Simulation summary

compound  symmetry  system  theory  remark  result  experiment
Li2InGaTe4  I-4  -  SCAN+rVV10  -  volume 31.0 Å³ per atom  -
CdHg$_{2}$MgSe$_{4}$  Pm  -  r2SCAN+D3(BJ)-ATM  -  lowest optical phonon at the zone centre (negative if imaginary) 18.80 cm⁻¹  -
ordered Sc$_{0.5}$In$_{0.5}$N  Pmmn  -1% uniaxial strain along [001]  r²SCAN  -  calculated smallest direct gap 2.485 eV  -
ordered Ti$_{0.25}$Hf$_{0.25}$Zr$_{0.5}$  P4/mmm  -  HSE06  -  density of states within about 0.2 eV of the Fermi level 1.212 states/eV per atom; mean Fermi velocity 4.241 10⁵ m/s  -
Ca$_{2}$Se$_{3}$Sr  P$\bar{3}$m1  -  r²SCAN  -  hole mass (harmonic mean over directions) 0.441 m_e  -
ilmenite-type NiO$_{3}$Ti  -  -1.5% uniaxial strain along [0001], other dimensions held  r²SCAN  not the ground state; without LO-TO splitting  highest zone-center phonon 703 cm⁻¹  unstrained NiO3Ti (R-3): highest zone-centre phonon = 705 cm⁻¹ (powder, Raman spectroscopy)
InAl2PAs2  P3m1  -  DD-PBE0  -  calculated band gap 1.47 eV  -
CoPdPt$_{2}$  P4/mmm  -  HSE06  -  transverse speed of sound in a polycrystal 2.181 km/s; elastic Debye temperature 298.4 K  -
AgAlSe$_{4}$Zn$_{2}$  I$\bar{4}$2m  -  r²SCAN  -  volume 23.7 Å³ per atom  -
FSSr  C2/m  -  SOGGA  -  static dielectric constant 9.5  -
Ga$_{3}$InPSb$_{3}$  P3m1  -  r²SCAN  -  lowest optical phonon at the zone centre (negative if imaginary) 33.36 cm⁻¹  -
La$_{3}$S$_{4}$Sc  Cmmm  -  PET-OMAD-S (machine-learned potential)  -  lowest optical phonon at the zone centre (negative if imaginary) 77.93 cm⁻¹  -
BiHf$_{2}$NaO$_{6}$  R3  +2% uniaxial strain along [11-20]  r2SCANh  -  calculated smallest direct gap 4.426 eV  -
ordered Ga$_{0.4}$Sc$_{0.6}$N  C2/m  -  HSE06  -  formation energy -1.25 eV per atom  -
WC-type MoN  P-6m2  +2.4% shear strain between [11-20] and [0001]  MS0  -  density of states within about 0.2 eV of the Fermi level 0.530 states/eV per atom; mean Fermi velocity 6.461 10⁵ m/s; energy relative to the unstrained cell 2.120 meV/atom; shear stress 2.937 GPa  -
AlCa$_{2}$O$_{6}$Ta  Fm$\bar{3}$m  -  PBEsol  -  Poisson's ratio (Hill average) 0.257; longitudinal speed of sound in a polycrystal 7.710 km/s; transverse speed of sound in a polycrystal 4.409 km/s; elastic Debye temperature 650.7 K  -